Crystal; Space group; Case; Functional; Remark; Atomic volume [Å³ per atom]; experiment
VS (vanadium monosulfide); Pnma; +0.5% biaxial strain parallel to (001); DFT-PBEsol; -; 13; unstrained VS (Pnma): volume = 14.11 Å³/atom (diffraction)
LiO8; Cm; -; DFT-PBEsol; -; 10; -
α-tin(II) sulfide; Pnma; at a pressure of 1.5 GPa; r2SCAN+rVV10; -; 23; SnS (Pnma) at ambient pressure: volume = 24.31 Å³/atom (diffraction)
ordered GaP0.75Sb0.25; I-42m; -; PET-OMat-S (machine-learned potential); -; 23; -
CsLiMnTe2; I-4m2; -; SevenNet-0 (machine-learned potential); not the ground state; 34; -
InGaO2; R-3m; -; MACE-MPA-0 (machine-learned potential); -; 13; -
Sc3AlN4; C2/m; -; SOGGA; -; 10; -
Cs2KCo3Se6; C2/m; +2.4% biaxial strain in the (100) plane; DFT-PBEsol; -; 23; -
ordered PtS1.25Te0.75; P3m1; -; r2SCAN+rVV10; -; 22; -
AuLi2H5; I4mm; -; MS2; -; 10; -
AlLi2BS4; I-4; -; optB86b-vdW; -; 17; -
BiSr2SbO6; R-3; -; MACE-MPA-0 (machine-learned potential); -; 15; -